DFT results

Experimentally, Ta (Im-3m) at ambient pressure has a volume of 18.01 Å³/atom (diffraction). With EAM (force field), we obtain for alpha-tantalum (external pressure of 3 GPa) an atomic volume of 18 Å^3/atom.
With HSE06@PBE, we obtain for Ca3F2Br4 (I4/mmm) a calculated E$_g$ of 5.3 eV.
With PET-MAD-S 1.6 (machine-learned potential), we obtain for Li₄H₄SeSO₁₀ (P1, No. 1) ([100] axis strained uniaxially by -0.5%) an atomic volume of 11 Å^3/atom.
With PBE+D3(BJ), we obtain for ordered AlTe$_{0.25}$Se$_{0.25}$S$_{0.5}$ (P3m1) (+1% [11$\bar{2}$0] uniaxial strain) a hole effective mass m$_h$* harmonically averaged over directions of 0.303 m₀, a strain energy per atom of 0.580 meV/atom and a uniaxial stress (tension positive) of 0.836 GPa.
With r2SCAN meta-GGA, we obtain for MgLa$_2$O$_4$ (magnesium lanthanum oxide) (I4/mmm) ((001)-plane biaxial strain: +1.6%, cell clamped out of plane) an electron band mass of 0.58 m₀.
Calculations on orthorhombic magnesium silicon nitride (ε$_{biax}$ = -0.8% in the (001) plane) with GGA-PBE yield an electron band mass of 0.35 m₀.
Experiment gives AlAs (F-43m) a density of 3.7 g/cm³ (zincblende, 298 K) and a = 5.661 Å (cubic, 300 K). With GGA-PBEsol, we obtain for zinc-blende AlAs (F-43m) a density of 3.695 g/cc, a mean nearest-neighbour (NN) spacing of 2.459 angstrom, a length of lattice vector a of 5.680 angstrom and a mean distance between the arsenic site and the 4 closest atoms of 2.459 angstrom.
Calculations on ScBN$_2$ (P4/mmm) with PET-MAD-S 1.6 (machine-learned potential) yield a formation energy of -0.1 eV per atom.